First-principles data

caesium sodium bismuth chloride (Cs₂NaBiCl₆) (Fm3̄m), Se incorporated on the Cl sublattice, 1 in 18 by HISS => calculated widest gap near the Fermi level 3.496 eV, net spin moment of the cell 1 μB, largest spin moment on one atom 0.762 μB [observed: undoped Cs2NaBiCl6 (Fm-3m): optical gap 3.42 eV (UV-vis absorption)]
ScGa₂N₃ (Cmc2₁), Ge incorporated on the Ga sublattice (site 2 of 2), 1 in 8 by DFT-HSE06 => calculated widest gap near the Fermi level 3.397 eV, calculated gap between filled and empty levels 0.000 eV
KFeFCl2 (P4/mmm), S substituting for F, 1 in 6 by DFT-HSE06 (remark: doubtful) => calculated widest gap near the Fermi level 1.714 eV
InB₃N₄ (P3m1), neutral interstitial B, 32-atom cell by TASK => calculated widest gap near the Fermi level 1.076 eV, calculated gap between filled and empty levels 0.000 eV
YFe₂O₄ (C2/m), neutral interstitial Fe, 28-atom cell by r²SCAN+rVV10 => calculated widest gap near the Fermi level 0.296 eV, calculated gap between filled and empty levels 0.296 eV
Al5P2Sb3 (Imm2), neutral Sb vacancy (site 2 of 2), 30-atom cell by rev-vdW-DF2 (remark: doubtful: the moment doesn't fit the electron count, so bands are partly filled on this k-mesh) => calculated widest gap near the Fermi level 0.290 eV, calculated gap between filled and empty levels 0.000 eV
Cd₃ZnS₂Te₂ (P3m1), neutral vacancy on the Zn sublattice, 32-atom cell by AM05 (remark: doubtful) => calculated widest gap near the Fermi level 0.328 eV
LiBaP (P6̄m2), neutral vacancy on the Li sublattice, 54-atom cell by DFT-PBEsol => calculated widest gap near the Fermi level 0.655 eV, calculated gap between filled and empty levels 0.000 eV